First-principles data

Calculations on CSi2 (I-4m2, tetragonal) with LDA yield a V/N of 12.6 A^3/atom.

Calculations on wurtzite MgO (P63mc) with PET-OMAD-S (machine-learned potential) yield a directionally averaged lattice thermal conductivity κL at 300 K of 87.04 W/m·K, a phonon thermal conductivity perpendicular to the c-axis at 300 K of 80.07 W/m·K, a c-axis phonon thermal conductivity κph at T = 300 K of 101.0 W/m·K and a direction-averaged lattice contribution to the thermal conductivity at 300 K with every element isotopically pure of 95.11 W/m·K. Experiment gives MgO (Fm-3m) a thermal conductivity of 52 W/(m K) (300 K, handbook value), a thermal conductivity of 36 W/(m K) (filler material) and a thermal conductivity of 38 W/(m K) (ceramic, 298 K).

With OFR2, we obtain for TaNb3SbN3 (Cm, monoclinic) (remark: doubtful: it includes the strain energy of another functional's geometry) a formation enthalpy of -0.73 eV per atom.

With GW (G0W0@r²SCAN), we obtain for LiInSe2 (I-42d, tetragonal) (using the LiGaSe2 cell parameters) a computed VBM–CBM gap of 3.21 eV. As measured, unstrained LiInSe2 (Pna21) has a band gap of 2.86 eV.

Calculations on Ca2Mg2SeS3 (Amm2, orthorhombic) with HSE06 yield a formation enthalpy of -1.83 eV per atom.

Calculations on AuAsS (Pnma, orthorhombic) with PBEsol yield a Debye temperature ΘD from the average sound velocity of 144.4 K.

Calculations on In2O3 (Pnnm, orthorhombic) with HSE06 yield a computed VBM–CBM gap of 2.36 eV. Measurements on In2O3 (cubic bixbyite, Ia-3) find a band gap of 2.9 eV.

With PET-MAD-S 1.6 (machine-learned potential), we obtain for Cd3Zn3SeTe5 (P3m1) (at 2 GPa) a minimum optical phonon frequency ω_min at the Γ point (imaginary modes negative) of 18.97 1/cm.

With PBEsol, we obtain for rock-salt MgTe (under an applied pressure of 0.5 GPa) a static dielectric constant of 22.2. Experimentally, MgTe (β, wurtzite, P63mc) at ambient pressure has a static permittivity of 6.1.

Calculations on Tl4H3F (I4/mmm) (on the lattice of K4H3F) with WC yield a computed VBM–CBM gap of 0.00 eV.

With HSEsol+SOC, we obtain for Y3GaInN5 (Imm2, orthorhombic) a computed VBM–CBM gap of 1.62 eV.

With PBEsol, we obtain for Hf2ZrCu (P4/mmm, tetragonal) a Debye temperature ΘD from the average sound velocity of 267.7 K.

Calculations on VPbO2 (R-3m, rhombohedral) (+2% uniaxial deformation along [11-20]) with HSE06 (remark: doubtful: the cells may be in different spin or electronic states, so their differences needn't come from the stated change) yield a density of electronic states g(E) within roughly 0.2 eV on either side of the Fermi level of 0.100 states/eV per atom, a spin polarization near the Fermi level of 22.97 %, an E_strained − E_unstrained of -6.379 meV/atom and a σ (uniaxial, tension positive) of 0.531 GPa.

With r²SCAN0+SOC, we obtain for Ag2CdSiSeTe3 (Cm, monoclinic) a computed smallest valence-to-conduction band gap at the same k-point of 1.858 eV.

Calculations on Zr6Al3CN2 (C2/m, monoclinic) with HSE06 yield a Debye temperature ΘD from the average sound velocity of 530.3 K.

Calculations on VFe4AlSi2 (R-3m, rhombohedral) (-0.75% (10-10) biaxial strain) with PBEsol yield an E_strained − E_unstrained of 1.994 meV/atom and an average of the two in-plane principal stresses (tension taken as positive) of -4.054 GPa.